{"formula": "W3VC2N2", "sg": "P3m1, no. 156", "xc": "OFR2", "remark": "doubtful: it includes the strain energy of another functional's geometry", "formation energy [eV/atom]": -0.4}
{"formula": "TiIr", "sg": "P4/mmm", "case": "+1.6% uniaxial strain along [110]", "xc": "r²SCAN", "lattice constant a [Å]": 2.932, "lattice constant c [Å]": 3.474, "density [g/cm³]": 13.35, "mean distance to the nearest neighbour [Å]": 2.686, "shortest distance from Ti to its first shell of neighbours [Å]": 2.686, "longest distance from Ti to its first shell of neighbours [Å]": 2.932, "measured": "unstrained TiIr (P4/mmm): a = 2.948, c = 3.499 Å (diffraction)"}
{"formula": "WFeSe4", "sg": "P2/c, no. 13", "xc": "PBEsol", "mean distance from the Fe site to its 6 nearest neighbours [Å]": 2.342}
{"formula": "BaZnAlGa2", "sg": "Imm2", "xc": "LDA", "formation energy [eV/atom]": -0.4}
{"formula": "hexagonal diamond elemental silicon", "sg": "P63/mmc, no. 194", "xc": "r²SCAN", "volume [Å³/atom]": 20, "measured": "Si (Fd-3m): volume 20.02 Å³/atom (298 K, diffraction)"}
{"formula": "Fe3InSn2", "sg": "P6/mmm", "case": "at 16 GPa", "xc": "PBEsol", "calculated band gap [eV]": 0.0}
{"formula": "beta-magnesium diphosphate", "xc": "HSE06", "calculated band gap [eV]": 7.6}
{"formula": "C2H7N3S2", "sg": "P-1", "xc": "rVV10", "formation energy [eV/atom]": 0.0}